Ca2Pd3O8 [C2/m]; r²SCAN; root-mean-square displacement of calcium atoms along a at 298 K 0.078 Å; rms displacement of Ca along the b axis at 298 K 0.078 Å; rms vibrational amplitude of calcium in the c direction at 298 K 0.082 Å; root-mean-square displacement of palladium atoms along a at 298 K 0.067 Å; rms displacement of Pd along the b axis at 298 K 0.059 Å; rms vibrational amplitude of palladium in the c direction at 298 K 0.058 Å
BaSrAs2 [P-62m], T/K = 300; r2SCAN+rVV10; median mean free path of heat-carrying phonons 23 nm; median group velocity of heat-carrying phonons 2.0 km/s; median τ_ph (heat carriers) 8.6 ps
PtSnTe [P213]; r²SCAN (remark: signs depend on the cell's orientation); piezoelectric constant d14 1.7 pC/N
Zn3GeF8 [Cm], conduction electrons; HSE06 with spin–orbit coupling; thermopower at 900 K for a doping level of 1e+18 cm⁻³ -719 μV K⁻¹; thermopower at 900 K for a doping level of 1e+19 cm⁻³ -520 μV K⁻¹; thermopower at 900 K for a doping level of 1e+20 cm⁻³ -323 μV K⁻¹; thermopower at 900 K for a doping level of 1e+21 cm⁻³ -129 μV K⁻¹
orthoferrite EuFeO3; PBEsol+U; centre of the most intense infrared absorption band 332 cm⁻¹; highest infrared intensity among the vibrational modes 755 km/mol; total integrated IR intensity 5375 km/mol; highest polar LO phonon frequency 615 cm⁻¹
ScPtSn [P-62m]; r²SCAN (remark: has imaginary modes); phonon ω_min (imaginary modes negative) -49 cm⁻¹; phonon cut-off frequency ν_max 251 cm⁻¹
ZrGeSeS3 [Cmc21]; r2SCAN+rVV10; mean onsite force constant of the zirconium atoms 243 N/m; mean onsite force constant of the germanium atoms 162 N/m; mean onsite force constant of the selenium atoms 127 N/m; mean onsite force constant of the sulfur atoms 147 N/m
MgAu2O4 [I41/a], holes; r2SCAN with spin–orbit coupling; maximum power factor per unit relaxation time (PF/τ) at 300 K 63 ×10¹⁰ W/(m K² s); maximum power factor per unit relaxation time (PF/τ) at 600 K 96 ×10¹⁰ W/(m K² s); maximum power factor per unit relaxation time (PF/τ) at 900 K 110 ×10¹⁰ W/(m K² s)
LiBF4·H2O [Pnna], F 1s level; HSE; E_B referred to the valence-band maximum (VBM) 681.42 eV
KLuS2 (potassium lutetium sulfide) [R-3m]; r²SCAN; phonon cut-off frequency ν_max 303 cm⁻¹; highest Γ-point LO phonon wavenumber 303 cm⁻¹; average phonon frequency 173 cm⁻¹; first-moment Debye temperature 331 K; width of the largest phonon bandgap 0 cm⁻¹; zero-point energy (ZPE) 32.1 meV atom⁻¹
Zr3GeO8 [I-42m]; r²SCAN; linear thermal expansion coefficient α_a at 300 K 5.1 ppm/°C; b-axis CTE at 300 K 5.1 ppm/°C; axial thermal expansivity α_c at 300 K 8.8 ppm/°C
1T-ZrTe2 [P-3m1], electrons; r2SCAN with spin–orbit coupling (remark: The undoped crystal's own electrons and holes change the coefficient by 10 μV/K or more up to 10²¹ per cm³ at 300 K, up to 10²¹ at 600 K and up to 10²¹ at 900 K, and the second set's often at heavier doping and lower temperature too. Those values hang on the overlap, and on giving electrons and holes the same relaxation time. r2SCAN can close a real gap. HSE06 gives these bands no gap); thermopower at 300 K for a doping level of 1e+18 cm⁻³ -16 μV K⁻¹; thermopower at 300 K for a doping level of 1e+19 cm⁻³ -16 μV K⁻¹; thermopower at 300 K for a doping level of 1e+20 cm⁻³ -18 μV K⁻¹; thermopower at 300 K for a doping level of 1e+21 cm⁻³ -25 μV K⁻¹
TaCoSi [Pnma]; r2SCAN with spin–orbit coupling (remark: The undoped crystal's own electrons and holes change the coefficient by 10 μV/K or more up to 10²¹ per cm³ at 300 K, up to 10²¹ at 600 K and up to 10²¹ at 900 K, and the second set's often at heavier doping and lower temperature too. Those values, of which some even have their sign reversed, hang on the overlap, and on giving electrons and holes the same relaxation time. HSE06 gives these bands no gap); undoped conductivity σ along lattice vector a divided by scattering time τ at 300 K 26 ×10¹⁸ per Ω m s; undoped conductivity σ along lattice vector a divided by scattering time τ at 600 K 28 ×10¹⁸ per Ω m s; undoped conductivity σ along lattice vector a divided by scattering time τ at 900 K 31 ×10¹⁸ per Ω m s; intrinsic b-axis conductivity per unit relaxation time (σ_b/τ) at T = 300 K 57 ×10¹⁸ per Ω m s; intrinsic b-axis conductivity per unit relaxation time (σ_b/τ) at T = 600 K 63 ×10¹⁸ per Ω m s; intrinsic b-axis conductivity per unit relaxation time (σ_b/τ) at T = 900 K 69 ×10¹⁸ per Ω m s
Ag2FeF5 [Immm]; r2SCAN+U; root-mean-square displacement of silver atoms along a at 298 K 0.111 Å; rms displacement of Ag along the b axis at 298 K 0.142 Å; rms vibrational amplitude of silver in the c direction at 298 K 0.138 Å; root-mean-square displacement of iron atoms along a at 298 K 0.078 Å; rms displacement of Fe along the b axis at 298 K 0.091 Å; rms vibrational amplitude of iron in the c direction at 298 K 0.112 Å
Gd2Si2O7 (gadolinium disilicate) [C2/m], T/K = 300; r²SCAN; median mean free path of heat-carrying phonons 36 nm; median group velocity of heat-carrying phonons 3.1 km/s; median τ_ph (heat carriers) 9.4 ps
CsCl-type LaIn [Pm-3m]; r²SCAN; plasma frequency 3.2 eV; r.m.s. band velocity at the Fermi level 0.54 ×10⁶ m/s; logarithmic average phonon frequency ω_log 6.1 meV; coupling-weighted RMS phonon energy 9.1 meV; Eliashberg function moment 2∫ω α²F(ω) dω 21 meV²; phonon energy at which the cumulative electron-phonon coupling λ(ω) reaches half its total 5.8 meV
PbYCuS3 [Pnma], T/K = 300; r²SCAN; median phonon group velocity (heat-carrying modes, minimum-κ direction) 1.2 km/s; median phonon scattering time for heat-carrying modes in the direction of poorest heat conduction 8.3 ps
CrV2Se2S4 [Pc]; r2SCAN+rVV10; average phonon frequency 241 cm⁻¹; first-moment Debye temperature 463 K; width of the largest phonon bandgap 0 cm⁻¹; zero-point energy (ZPE) 44.9 meV atom⁻¹; c_v at 298 K 0.450 J/(g K)
CoAsS [P213], at 300 K; r²SCAN; median mean free path of heat-carrying phonons 94 nm; median group velocity of heat-carrying phonons 3.7 km/s; median τ_ph (heat carriers) 24 ps
Bi2(SeO4)(TeO3)2 [C2/c]; r²SCAN; average volume per atom 16 A^3/atom [experimental value: volume = 14.83 Å³/atom (173 K, diffraction)]
CaRh2B2 [Fddd], conduction electrons; r2SCAN with spin–orbit coupling (remark: The undoped crystal's own electrons and holes change the coefficient by 10 μV/K or more up to 10²¹ per cm³ at 300 K, up to 10²¹ at 600 K and up to 10²¹ at 900 K, and the second set's often at heavier doping and lower temperature too. Those values, of which some even have their sign reversed, hang on the overlap, and on giving electrons and holes the same relaxation time. r2SCAN can close a real gap. HSE06 gives these bands no gap); thermopower at 600 K for a doping level of 1e+18 cm⁻³ 13 μV K⁻¹; thermopower at 600 K for a doping level of 1e+19 cm⁻³ 13 μV K⁻¹; thermopower at 600 K for a doping level of 1e+20 cm⁻³ 12 μV K⁻¹; thermopower at 600 K for a doping level of 1e+21 cm⁻³ -1 μV K⁻¹
Nb3Ru5B2 [P4/mbm]; r²SCAN; critical temperature for superconductivity with Coulomb parameter μ* = 0.10 1.9 K; critical temperature for superconductivity with Coulomb parameter μ* = 0.16 0.62 K
PbZnF6 [R-3]; r²SCAN; average phonon frequency of the Pb atoms 139 cm⁻¹; average phonon frequency of the Zn atoms 189 cm⁻¹; average phonon frequency of the F atoms 278 cm⁻¹
CaMg2Sb2 [P-3m1]; r2SCAN+rVV10 and r2SCAN; average longitudinal optical (LO) phonon energy 28 meV